First-principles data

| Compound | Space group | System | Functional | Remark | Result | lab value |
|---|---|---|---|---|---|---|
| In2Ga2AsP3 | Pmm2 | - | HSE06 hybrid DFT | - | energy of formation -0.39 eV per atom | - |
| PdMgF6 | Fm-3m, #225 | - | r2SCAN meta-GGA | - | mean electron mass 1.18 electron masses | - |
| Sc2Sr3O5S | P4/mmm, #123 | (001) in-plane biaxial strain of +2.25%, no out-of-plane cell relaxation | r2SCAN meta-GGA | without LO-TO splitting | top optical phonon 734 cm⁻¹ | - |
| ScRbO2 | P63/mmc, #194 | 6 GPa | PET-OMAD-S (machine-learned potential) | - | volume 13.6 Å³ per atom | ScRbO2 (P63/mmc) at ambient pressure: volume = 14.63 Å³/atom (diffraction) |
| stannite-type ZnCu2GeTe4 | - | -4.5% [110] uniaxial strain, lateral dimensions fixed | MACE-MPA-0 (machine-learned potential) | - | lowest optical phonon at the zone centre (negative if imaginary) 44.31 cm⁻¹ | - |
| Zn2Au2Sr | I4/mmm, #139 | - | DFT (PBEsol) | - | density of states within about 0.2 eV of the Fermi level 0.418 states/eV per atom; Drude plasma energy (mean over directions) 5.857 eV; Drude plasma energy (in the basal plane) 6.220 eV; resistivity times mean free path, ρλ (mean over directions) 12.54 10⁻¹⁶ Ω m²; resistivity times mean free path, ρλ (in the basal plane) 10.77 10⁻¹⁶ Ω m²; resistivity times mean free path, ρλ (along c) 18.68 10⁻¹⁶ Ω m² | - |
| Sc2AgLiS4 | I-4, #82 | - | r2SCAN+D3(BJ)-ATM | - | hole mass (harmonic mean over directions) 1.937 m_e | - |
| GaO | Immm, #71 | - | HSE06 hybrid DFT | - | computed smallest direct gap 3.019 eV | - |
| ordered Mg0.75Cd0.125Zn0.125Se | P4/mmm, #123 | - | MACE-MPA-0 (machine-learned potential) | - | volume 21.1 Å³ per atom | - |
| ordered In0.25Ga0.75P0.5Sb0.5 | R3m, #160 | [11-20]–[1-100] shear strain: +3% | PET-OMAD-S (machine-learned potential) | - | energy relative to the unstrained cell 1.876 meV/atom; shear stress 0.762 GPa | - |
| ScCo4Zn | F-43m | +1.5% uniaxial strain along [111] | HSE06 hybrid DFT | - | volume 14.0 Å³ per atom | - |
| MnCd2I5Cl | Cm, #8 | - | r2SCAN+rVV10 | - | net moment 0.56 μB per atom | - |
| dreyerite (VBiO4) | - | biaxial ε∥ = +2.25%, (001) plane | HSE06 hybrid DFT | - | lattice constant a 7.475 Å; lattice constant c 6.328 Å; density 6.084 g/cm³; mean distance to the nearest neighbour 1.832 Å; shortest distance from V to its first shell of neighbours 1.705 Å; longest distance from V to its first shell of neighbours 1.705 Å | unstrained VBiO4 (I41/amd): a = 7.307, c = 6.466 Å; unstrained VBiO4 (dreyerite, I41/amd): density = 6.25 g/cm³ (X-ray) |
| BiLu2SbO6 | R3, #146 | - | r2SCAN meta-GGA | doubtful: two programs disagree under PBEsol | static permittivity 9.7 | - |
| HfZnN2 | P3m1, #156 | - | r2SCAN meta-GGA | - | lowest optical phonon at the zone centre (negative if imaginary) 89.25 cm⁻¹ | - |
| ZnPd2Y3 | P4/mmm, #123 | - | rVV10 | - | density of states within about 0.2 eV of the Fermi level 0.700 states/eV per atom | - |
| ordered Cd0.375Hg0.25Zn0.375S | P3m1, #156 | biaxial ε∥ = -2%, (0001) plane | Stillinger-Weber (force field) | - | lowest optical phonon at the zone centre (negative if imaginary) 25.52 cm⁻¹ | - |
| Ti2LaKO6 | C2/m, #12 | uniaxial strain ε = +2% along [010] | PBEsol+DMFT | - | largest lasting moment of a d shell in the paramagnet 0.030 μB; largest instantaneous moment of a d shell 1.201 μB | - |
| PbTi5 | Cmmm, #65 | - | HSE06 hybrid DFT | - | density of states within about 0.2 eV of the Fermi level 0.665 states/eV per atom | - |
| B2 MnNi | - | uniaxial strain ε = -1.6% along [110] | PBEsol+DMFT | - | largest lasting moment of a d shell in the paramagnet 3.626 μB; largest instantaneous moment of a d shell 3.760 μB | - |
| BaMgAsF | P4/nmm | - | HSE06 hybrid DFT | - | computed band gap 2.21 eV | - |
| ordered Ga0.4Al0.6P0.8As0.2 | Imm2, #44 | (010) in-plane biaxial strain of +2.4%, no out-of-plane cell relaxation | HSE06 hybrid DFT | - | computed band gap 2.15 eV | - |
| Sb2Se2Te | R-3m, #166 | uniaxial strain ε = -2% along [11-20] | rVV10 | - | energy relative to the unstrained cell 2.107 meV/atom; uniaxial stress, positive in tension -1.140 GPa | - |
| r-BN | - | biaxial ε∥ = +1%, (0001) plane | TASK | - | computed band gap 5.60 eV | unstrained BN (3-layer polytype, R3m): optical gap = 5.95 eV (8 K, micro-photoluminescence) |